Calculated properties

We ran vdW-DF2 on ZrTiIr4Cu2 [P4/mmm] (at 2 GPa) and found that its density of states within about 0.4 eV of the Fermi energy is 0.734 states/eV per atom. Measurements on Sc2Se3 (Fddd) find a band gap of 2.13 eV. When orthorhombic Sc2Se3 [Pnma] is calculated with DFT (LDA), the calculated smallest valence-to-conduction band gap at the same k-point is 0.157 eV. We ran hybrid DFT (HSE06) on orthorhombic Ge4SeTe3 [Pmc21] (+3% biaxial strain parallel to (001)) and found that its calculated VBM–CBM gap is 0.86 eV. When Na2LiCa6N3S3 [C2/m] is calculated with DFT-PBEsol, the heat of formation is -1.16 eV per atom. When Mg2Ge (Fm-3m) is measured, the shear modulus is 46.9 GPa (single crystal, isotropic average of measured single-crystal elastic constants), the C11 is 118 GPa (single crystal, 298 K, adiabatic), the C12 is 23 GPa and the C44 is 47 GPa (single crystal, 298 K, adiabatic). We ran DFT (LDA) on antifluorite Mg2Ge [Fm-3m] and found that its Hill-averaged shear modulus G_H is 45.31 GPa, its isotropic Young's modulus in the Voigt–Reuss–Hill (VRH) scheme is 107.2 GPa, its elastic constant C11 is 117.9 GPa, its elastic constant C12 is 25.57 GPa, its elastic constant C44 is 44.76 GPa and its Poisson's ratio ν_H in the Hill approximation is 0.183. We ran DFT-PBEsol on hexagonal K4Na2SbBi [P-6m2] and found that its mass density is 2.947 g/cc, its average nearest-neighbor distance is 3.426 Å, its lattice parameter along the a axis is 5.624 Å, its c-axis lattice parameter is 10.97 Å and its mean distance between the antimony site and the 11 closest atoms is 3.569 Å. When trigonal In2Li2YCa [P-3m1] is calculated with HSE12s, the cell volume per atom is 25.7 Å3/atom. When monoclinic RuLi2O3 [C2/m] is calculated with DFT (r2SCAN) (remark: doubtful: a label or description may not fit the structure that was computed), the relative energy vs. Immm ordering is 20.98 meV per atom. When LaB6 (Pm-3m) is measured, the C44 is 90.1 GPa (single crystal, 300 K, sound velocity), the Poisson's ratio is 0.2 and the Debye temperature is 404 K (298 K, from elastic constants, derived from measured elastic constants). We ran DFT (r2SCAN) on cubic LaB6 [Pm-3m] and found that its elastic constant C33 is 491.8 GPa, its elastic constant C44 is 100.0 GPa, its Poisson's ratio ν_H in the Hill approximation is 0.190, its polycrystalline longitudinal elastic wave velocity v_l is 8.824 km s⁻¹, its speed of sound (shear waves, polycrystal) is 5.461 km s⁻¹ and its Debye characteristic temperature from elastic data is 825.9 K. When orthorhombic AgCu3O4 [Fmmm] is calculated with DFT-PBEsol (remark: doubtful: the average over energy may be far from the value at the Fermi level itself, and can even change the other way), the density of states within about 0.4 eV of the Fermi energy is 0.528 states/eV per atom. When trigonal PtW3S6Se2 [P3m1] (at the lattice parameters of Zr3PtS6Se2) is calculated with rev-vdW-DF2, the density of states within about 0.4 eV of the Fermi energy is 0.579 states/eV per atom. When tetragonal ZnCu2Fe [P4/mmm] is calculated with DFT-PBEsol (remark: doubtful), the bulk elastic modulus is 154 GPa.